HgZn5SeTe5 (space group P3m1) / Stillinger-Weber (force field) / volume: 28 Å³ per atom
tetragonal La2CoO4 (space group I4/mmm) / PBE / spin polarisation near the Fermi level: -67.98 % / largest spin moment on one atom: 1.772 μB; vs lab value: La2CoO4 (Cmce): ordered moment = 2.9 μB (for Co)
TaWGe2 (space group P4/mmm) / MACE-MPA-0 (machine-learned potential) / formation energy: 0.5 eV per atom
In4 S1 Se1 Te2, atomically thin sheet, -0.75% uniaxial strain along the shortest lattice vector / PBE (remark: doubtful) / electron affinity: 4.3 eV
Co1 Fe1 (space group Pm-3m) / WC / magnetic moment: 2.2 μB per atom; vs lab value: saturation moment per atom = 2.5 μB (0 K)
Pb2ZrTiO6 (PZT 50/50) (space group Pmm2) / HSE06 / theoretical smallest direct gap: 3.711 eV
Cu1 K2 Sb1 (space group Cmcm), +2% (001) biaxial strain / TASK / hole mass (harmonic mean over directions): 1.954 m_e
rhombohedral perovskite potassium niobate, +1% uniaxial deformation along [11-20] / PBE / lattice constant c: 7.059 Å / density: 4.445 g/cm³ / mean distance to the nearest neighbour: 2.067 Å / shortest distance from Nb to its first shell of neighbours: 1.875 Å / mean transverse strain: -0.326 %; vs lab value: unstrained KNbO3 (orthorhombic, Amm2): density = 4.617 g/cm³
As1 Nb2 O10 Ta1 (space group Pm) / TPSS (remark: doubtful: it includes the strain energy of another functional's geometry) / formation energy: -2.1 eV per atom
Bi1 Pb1 (space group R-3m) / TPSS (remark: doubtful: it includes the strain energy of another functional's geometry) / formation energy: 0.0 eV per atom
N2 Nb1 V1 (space group P3m1) / PBE (remark: doubtful: the average over energy may be far from the value at the Fermi level itself, and can even change the other way) / density of states within about 0.2 eV of the Fermi level: 0.565 states/eV per atom
ordered Zr0.75Ti0.25O2 (space group Amm2), at a pressure of 12 GPa / PBEsol / electron effective mass: 1.12 electron masses
ordered In0.5Ga0.5Te (space group R3m) / PBE+D3(BJ) (remark: without LO-TO splitting) / highest zone-center phonon: 241 cm⁻¹
TiVW2N2 (space group C2) / r²SCAN / lattice constant a: 5.961 Å / lattice constant b: 7.783 Å / lattice constant c: 4.214 Å / density: 11.87 g/cm³ / mean distance to the nearest neighbour: 2.078 Å
CdIn2Se4 (space group Ama2) / PET-MAD-S 1.6 (machine-learned potential) / volume: 29 Å³ per atom
CaSe3 (space group Pmm2) / PBEsol (remark: doubtful) / density of states within about 0.2 eV of the Fermi level: 0.169 states/eV per atom
O7 Si2 Sn1 Zn1 (space group C2) / PBEsol / formation energy: -2.3 eV per atom
rock-salt silver bromide / WC / hole mass (harmonic mean over directions): 0.564 m_e; vs lab value: hole mass = 1.11 m_e (weighted average)
ZnSn3 (space group P63/mmc) / PBE+D3 (remark: doubtful: the k-mesh, or the interpolation on it, may be too coarse) / density of states within about 0.2 eV of the Fermi level: 0.472 states/eV per atom
alpha-germanium nitride, -0.8% (0001) biaxial strain / PBEsol / strain normal to the (0001) plane: 0.536 %
Pb4 S2 Se1 Te1 (space group P2/m), -1.5% biaxial strain parallel to (001), zero out-of-plane strain / PBE / mean distance to the nearest neighbour: 3.019 Å / shortest distance from Pb to its first shell of neighbours: 2.966 Å / longest distance from Pb to its first shell of neighbours: 3.178 Å
Ag1 As4 Cu3 S4 (space group Pm), -3% biaxial strain parallel to (001), zero out-of-plane strain / PBEsol / mean distance to the nearest neighbour: 2.246 Å / shortest distance from Cu to its first shell of neighbours: 2.211 Å / longest distance from Cu to its first shell of neighbours: 2.340 Å
Ru3NiSi4 (space group Pm), -2.4% biaxial strain in the (100) plane / PET-OMat-S (machine-learned potential) / energy relative to the unstrained cell: 15.71 meV/atom / mean in-plane stress, positive in tension: -8.054 GPa
D022 TaAl3 (space group I4/mmm) / r²SCAN / density of states within about 0.2 eV of the Fermi level: 0.134 states/eV per atom / shear modulus (Hill average): 115.9 GPa / Young's modulus (Hill average): 273.7 GPa / elastic constant C11: 270.7 GPa / elastic constant C12: 102.9 GPa / elastic constant C13: 59.72 GPa
K2NiF4-type Sr2HfO4, at a pressure of 4 GPa / MACE-MPA-0 (machine-learned potential) / volume: 15 Å³ per atom
Au1 Pd1 (space group R-3m), +2.4% uniaxial deformation along [1-100] / r²SCAN (remark: doubtful: the average over energy may be far from the value at the Fermi level itself, and can even change the other way) / density of states within about 0.2 eV of the Fermi level: 0.594 states/eV per atom
Mg3Sb2 (space group P-3m1) / r²SCAN+D3(BJ) / bulk modulus: 49 GPa; vs lab value: bulk modulus = 36.4 GPa (resonant ultrasound spectroscopy)
ordered CuS0.5Se0.5 (space group R-3m) / PBEsol / formation energy: -0.1 eV per atom
beta-erbium dihydride (space group Fm-3m) / r²SCAN / volume: 11 Å³ per atom; vs lab value: volume = 11.20 Å³/atom (diffraction)
CuCl (copper(I) chloride) (space group Fm-3m) / GFN1-xTB (tight binding) (remark: without LO-TO splitting) / highest zone-center phonon: 161 cm⁻¹; vs lab value: CuCl (F-43m): highest zone-centre phonon = 173 cm⁻¹ (single crystal, 80 K, Raman)
Hf2SiRuN4 (space group Pmmm) / PET-OMat-S (machine-learned potential) / lowest optical phonon at the zone centre (negative if imaginary): -294.8 cm⁻¹
Ag3 In8 Ni1 (space group C2), -1% uniaxial deformation along [001] / PBEsol / longest distance from In to its first shell of neighbours: 3.739 Å / mean transverse strain: 0.420 %